Calculated properties

BaSrTi2O6 (Fm-3m), +3% uniaxial strain along [111], other dimensions held by HSE06 => calculated Eg^dir 3.165 eV; vs experiment: BaSrTi2O6 (alloy, Pm-3m): smallest direct gap = 3.96 eV (film, optical transmittance)
PbZrO3 (Pnma) by HSE06@PBE => calculated Eg^dir 3.801 eV